Simulation summary

- IrSi2 in #12: LDA density of states within about 0.2 eV of the Fermi level 0.305 states/eV per atom
- Ta3C2 in #63: PBEsol density of states within about 0.2 eV of the Fermi level 0.386 states/eV per atom
- TiIrGe in P-62m: HSE06 density of states within about 0.2 eV of the Fermi level 0.396 states/eV per atom, shear modulus (Hill average) 99.87 GPa, Young's modulus (Hill average) 260.7 GPa, energy relative to the Pnma structure 0.95 meV/atom, Poisson's ratio (Hill average) 0.305, longitudinal speed of sound in a polycrystal 5.571 km/s
- URe2 in #227: WC density of states within about 0.2 eV of the Fermi level 2.128 states/eV per atom, spin polarisation near the Fermi level 26.85 %, largest spin moment on one atom 0.633 μB
- TaCrIrNi in #47: HSE06 density of states within about 0.2 eV of the Fermi level 0.400 states/eV per atom, spin polarisation near the Fermi level -36.75 %, largest spin moment on one atom 2.802 μB
- orthorhombic palladium monosilicide, at 3 GPa: HSE06 density of states within about 0.2 eV of the Fermi level 0.188 states/eV per atom
- AlB2-type chromium diboride: r2SCAN density of states within about 0.2 eV of the Fermi level 0.393 states/eV per atom, mean Fermi velocity 3.273 10⁵ m/s, spin polarisation near the Fermi level 68.52 %, largest spin moment on one atom 2.173 μB; vs experimental value: ordered moment = 0.5 μB (hexagonal C32 (AlB2-type), single crystal, for Cr, neutron scattering)
- Ag8Ni in #139, +3% biaxial strain in the (001) plane, other dimensions held: r2SCAN+rVV10 (remark: doubtful) density of states within about 0.2 eV of the Fermi level 0.325 states/eV per atom
- Mg2RhAl3 in R-3m, at 20 GPa: r2SCAN density of states within about 0.2 eV of the Fermi level 0.274 states/eV per atom
- ScHfCoNi in #216, +3.38% shear strain between [001] and [110]: HSE06 density of states within about 0.2 eV of the Fermi level 0.513 states/eV per atom, mean Fermi velocity 5.341 10⁵ m/s, energy relative to the unstrained cell 3.595 meV/atom, shear stress 2.161 GPa
- TaCoRuAl5 in #25: r2SCAN density of states within about 0.2 eV of the Fermi level 0.252 states/eV per atom, shear modulus (Hill average) 58.58 GPa, Young's modulus (Hill average) 156.8 GPa, Poisson's ratio (Hill average) 0.338, longitudinal speed of sound in a polycrystal 5.860 km/s, transverse speed of sound in a polycrystal 2.899 km/s
- Hf3Ge2 in P4/mbm: rSCAN density of states within about 0.2 eV of the Fermi level 0.622 states/eV per atom
- NbMoSi2C4 in P3m1: mBEEF density of states within about 0.2 eV of the Fermi level 0.427 states/eV per atom
- Co7Sn in #225: LAK density of states within about 0.2 eV of the Fermi level 0.742 states/eV per atom, spin polarisation near the Fermi level -60.89 %, largest spin moment on one atom 1.962 μB
- Ti3V2N4 in #12, at 4 GPa: SOGGA density of states within about 0.2 eV of the Fermi level 0.295 states/eV per atom
- Mo5Pd in #65: optPBE-vdW density of states within about 0.2 eV of the Fermi level 0.955 states/eV per atom
- FePt2Ni in Pmmm: WC density of states within about 0.2 eV of the Fermi level 1.147 states/eV per atom, mean Fermi velocity 3.000 10⁵ m/s, spin polarisation near the Fermi level -23.49 %, largest spin moment on one atom 2.960 μB
- NiBiNO in #129, at 12 GPa: PBEsol density of states within about 0.2 eV of the Fermi level 0.274 states/eV per atom
- CrSi2-type tantalum digermanide: WC density of states within about 0.2 eV of the Fermi level 0.364 states/eV per atom
- Mn2CrTiS6 in #146: r2SCAN (remark: not the ground state) density of states within about 0.2 eV of the Fermi level 0.343 states/eV per atom, spin polarisation near the Fermi level 99.99 %, largest spin moment on one atom 4.084 μB
- Eu2BiSb2 in #71, +2% uniaxial strain along [010], other dimensions held: BEEF-vdW density of states within about 0.2 eV of the Fermi level 1.318 states/eV per atom, spin polarisation near the Fermi level 73.43 %, largest spin moment on one atom 6.570 μB
- Co2Ga3 in #164: vdW-DF-cx density of states within about 0.2 eV of the Fermi level 0.831 states/eV per atom
- Mg2Co2Ga in #71, on the lattice of Mg2Pd2Ga: PBEsol density of states within about 0.2 eV of the Fermi level 0.882 states/eV per atom, spin polarisation near the Fermi level -43.81 %, largest spin moment on one atom 0.714 μB
- W3VCrN5 in #160, at 3 GPa: r2SCAN (remark: not the ground state) density of states within about 0.2 eV of the Fermi level 0.494 states/eV per atom, spin polarisation near the Fermi level 34.02 %, largest spin moment on one atom 2.786 μB
- MnAl (manganese aluminum) in #123, -2.25% uniaxial strain along [001]: r2SCAN density of states within about 0.2 eV of the Fermi level 0.517 states/eV per atom, mean Fermi velocity 5.015 10⁵ m/s, spin polarisation near the Fermi level -47.02 %, largest spin moment on one atom 2.762 μB, energy relative to the unstrained cell 1.398 meV/atom, uniaxial stress, positive in tension -2.087 GPa; vs experimental value: unstrained MnAl (τ, P4/mmm): ordered moment = 1.94 μB (for Mn)
- V6MnRu in P4/mmm: PBEsol density of states within about 0.2 eV of the Fermi level 0.777 states/eV per atom
- InZrN2 in #123: rMS-RPBEl density of states within about 0.2 eV of the Fermi level 0.280 states/eV per atom, mean Fermi velocity 8.037 10⁵ m/s
- Ti2PtAl3 in Cmmm, +3% shear strain between [100] and [010]: optB88-vdW density of states within about 0.2 eV of the Fermi level 0.675 states/eV per atom
- Pd3In in #221, +1.6% uniaxial strain along [111]: vdW-DF3-opt1 density of states within about 0.2 eV of the Fermi level 0.828 states/eV per atom, mean Fermi velocity 3.495 10⁵ m/s, energy relative to the unstrained cell 2.235 meV/atom, uniaxial stress, positive in tension 2.883 GPa
- YPt2P2 in P4/nmm: rMS-RPBEl density of states within about 0.2 eV of the Fermi level 0.225 states/eV per atom
- CuInSn in #12, on the lattice of AuInSn: PBEsol density of states within about 0.2 eV of the Fermi level 0.473 states/eV per atom
- U2OsC2 in #139, +3.6% biaxial strain in the (001) plane: LDA density of states within about 0.2 eV of the Fermi level 1.665 states/eV per atom, largest spin moment on one atom 0.000 μB, energy relative to the unstrained cell 45.49 meV/atom, mean in-plane stress, positive in tension 13.35 GPa